DFT results

With Stillinger-Weber (force field), we obtain for Cd₂SSe (P3m1) a volume of 26.2 Å³ per atom.

With rigid-ion Morse (force field), we obtain for LiNbO3-type zinc tin trioxide a volume of 11.0 Å³ per atom.

With PBE+D3, we obtain for Hg₂ZnTe₃ (mercury zinc telluride) (Imm2) a volume of 33.2 Å³ per atom.

Calculations on CdMnCl₄ (cadmium manganese chloride) (C2/m) with rev-vdW-DF2 yield a volume of 23.7 Å³ per atom.

With PBE, we obtain for WMo intermetallic (Cmmm) a volume of 16.0 Å³ per atom.

With PBEsol, we obtain for KSbO3 (R-3) a volume of 15.4 Å³ per atom. In the lab, it shows a volume of 15.11 Å³/atom (diffraction).

Calculations on Al₂PAs (R3m) with MACE-MPA-0 (machine-learned potential) yield a volume of 21.9 Å³ per atom.

Calculations on Ti2CrN3 (Immm) with PET-OMat-S (machine-learned potential) yield a volume of 9.3 Å³ per atom.

Calculations on cubic dilithium sulfide with WC yield a volume of 15.6 Å³ per atom. In experiments on it, the volume is 15.62 Å³/atom (diffraction).

With rVV10+U, we obtain for AgBiMo₂O₈ (silver bismuth molybdenum oxide) (I4̄) a volume of 13.8 Å³ per atom.

Calculations on Hf₄ZrN₅ (hafnium zirconium nitride) (Immm) with r2SCAN yield a volume of 11.6 Å³ per atom.

Calculations on Ti₂VFe₃ intermetallic (P3̄m1) with PET-OMat-S (machine-learned potential) yield a volume of 12.5 Å³ per atom.

With PET-OMat-S (machine-learned potential), we obtain for Bi₂MnFeO₆ (bismuth manganese iron oxide) (R3) a volume of 12.9 Å³ per atom.

Calculations on Co3Ir (Pm-3m) with PET-OMat-S (machine-learned potential) yield a volume of 11.8 Å³ per atom.

With PBE+D3(BJ), we obtain for HfTaS₂Te₂ (P2/m) a volume of 23.4 Å³ per atom.

Calculations on ScZnInO₄ (scandium zinc indium oxide) (R3m) with SevenNet-0 (machine-learned potential) yield a volume of 13.1 Å³ per atom.

Calculations on HfZr3C4 (I4/mmm) with PBE yield a volume of 12.9 Å³ per atom.

Calculations on lonsdaleite elemental silicon with PBE yield a volume of 20.4 Å³ per atom. Measurements on Si (Fd-3m) find a volume of 20.02 Å³/atom (298 K, diffraction).

With PBEsol, we obtain for SnGe₂Si₃N₈ (Pm) a volume of 12.1 Å³ per atom.

With rev-vdW-DF2, we obtain for AlSe (C2/m) a volume of 25.7 Å³ per atom.

With AM05, we obtain for HfScN₂ (hafnium scandium nitride) (P4/mmm) a volume of 11.2 Å³ per atom.

With CHGNet 0.3.0 (machine-learned potential), we obtain for 4H-carborundum (P6₃mc) a volume of 10.5 Å³ per atom. Experimentally, SiC (R3m) has a volume of 10.35 Å³/atom (diffraction).

Calculations on zinc-blende AlP (F-43m) with PBEsol yield a volume of 20.5 Å³ per atom.

Calculations on Sr₂AlGaGe₂ (strontium aluminum gallium germanide) (Pmm2) with SevenNet-l3i5 (machine-learned potential) yield a volume of 25.7 Å³ per atom.

Calculations on SnPb₃Se₄ (tin lead selenide) (Pm3̄m) with PET-MAD-S 1.6 (machine-learned potential) yield a volume of 29.1 Å³ per atom.

Calculations on BiSbSTe2 (Cm) with PBEsol yield a volume of 29.8 Å³ per atom.

With LDA, we obtain for Pd2Pt4Ge3 (Amm2) a volume of 14.7 Å³ per atom.

With PBE+D3, we obtain for Na₂Li₂SeS₃ (P3m1) a volume of 19.9 Å³ per atom.

Calculations on 1T-tantalum disulphide with r2SCAN+D3(BJ) yield a volume of 19.3 Å³ per atom. Experiment gives TaS2 (Fmm2) a volume of 35.06 Å³/atom (diffraction).

Calculations on TaNbW12 (Cmmm) with PBE yield a volume of 16.4 Å³ per atom.

With MACE-MPA-0 (machine-learned potential), we obtain for Si3GeO8 (C2) a volume of 15.7 Å³ per atom.

Calculations on HfGe₂SiO₈ (Pm) with r2SCAN yield a volume of 9.7 Å³ per atom.